FeK4LiO8Si2 (Pca21, No. 29) by HSE06 => computed band gap 3.9 eV
SrCaS2 (R-3m), start: r²SCAN by GW (G0W0@r2SCAN) => computed band gap 4.3 eV
AgO2Y (R-3m, No. 166) by HSE06 => computed band gap 3.8 eV
Hg8Cd7PdO16 (P21/c) by HSE06 => computed band gap 1.6 eV
CuO3Ta (R-3c, No. 167) by HSE06 with spin-orbit coupling => computed band gap 2.1 eV; vs expt.: band gap 2.23 eV (powder, diffuse reflectance)
CuErO8W2 (P2/c, No. 13) by HSE06 (remark: 4f levels left out) => computed band gap 2.1 eV
Si8Ta5 (I4/mcm, No. 140) by r2SCAN => computed band gap 0.0 eV
Ba4O19Sb6 (I23, No. 197) by HSE06 => computed band gap 2.8 eV
Bi2MnS4 (C2/m, No. 12) by HSE06 => computed band gap 1.8 eV
Ba2LaYPd4 (Pm) by r2SCAN => computed band gap 0.0 eV
Br2Ca2Cl5Cs3 (I4/mmm, No. 139) by HSE06 => computed band gap 6.2 eV
LiMgO6TaTi (R3, No. 146) by HSE06 => computed band gap 5.2 eV